Q: What does LDA give for rhombohedral magnesium germanium nitride (R-3m, #166)?
A: The mean electron effective mass is 0.39 m_e.

Q: What does EAM (force field) give for cubic Au3Mg (Pm-3m, #221)?
A: The volume is 17.6 Å³/atom.
Experimentally, Au3Mg (Cmcm) has a volume of 16.92 Å³/atom (diffraction).

Task: estimate the HSE06 result for a 2D sheet of SbScSe2Te.
Answer: theoretical band gap 1.62 eV

Q: What does r2SCAN give for FeCoNi2 (Pmm2) (-3% biaxial strain in the (001) plane)?
A: The density of states within about 0.2 eV of the Fermi level is 0.579 states/eV per atom, the spin polarisation near the Fermi level is -51.03 % and the largest spin moment on one atom is 2.980 μB.

Task: estimate the r²SCAN+D3(BJ)-ATM result for orthorhombic diindium trioxide (Fdd2, #43).
Answer: volume 12.1 Å³/atom
Experiment gives In2O3 (R-3c) a volume of 12.61 Å³/atom (diffraction).

Task: estimate the LDA result for epsilon-gallium monotelluride.
Answer: formation energy -0.31 eV/atom
In experiments on GaTe (C2/m), the formation enthalpy is -78.8 kJ/mol, or -0.40835 eV/atom (298 K, calorimetry).

Task: estimate the PBE result for double perovskite Ba2CoMoO6.
Answer: volume 13.3 Å³/atom
Experimentally, it has a volume of 13.22 Å³/atom (diffraction).

Q: What does PBE0@PBE give for AlBNAs (R3m)?
A: The theoretical band gap is 1.54 eV.

Task: estimate the PBEsol result for NaYAsBr (P4/mmm).
Answer: volume 24.4 Å³/atom

Task: estimate the HSE06@PBE result for WMoS3Se (P3m1) (-1% biaxial strain in the (0001) plane).
Answer: theoretical smallest direct gap 1.802 eV

Q: What does PBEsol+D3 give for tetragonal GaKSe2 (I-42d, #122)?
A: The mean electron effective mass is 0.26 m_e.

Task: estimate the r2SCAN result for AgCuAl2 (Pmm2) (+4.5% uniaxial strain along [001], other dimensions held) (remark: doubtful).
Answer: energy relative to the unstrained cell 12.95 meV/atom

Task: estimate the PBE result for TaNb4N5 (P-6m2) (remark: doubtful: it includes the strain energy of another functional's geometry).
Answer: formation energy -1.36 eV/atom

Task: estimate the PBE result for orthorhombic CrN2Ta (Pmm2, #25).
Answer: density 11.24 g/cm³, mean distance to the nearest neighbour 2.136 Å, lattice constant a 2.778 Å, lattice constant b 2.842 Å, lattice constant c 4.882 Å and mean distance from the Cr site to its 6 nearest neighbours 2.127 Å

Task: estimate the SevenNet-l3i5 (machine-learned potential) result for Ge3Si11 (Imm2) (at 6 GPa).
Answer: volume 19.8 Å³/atom

Q: What does HSE06@PBE give for Li8HfO6 (R-3) (at 9 GPa)?
A: The theoretical smallest direct gap is 7.793 eV.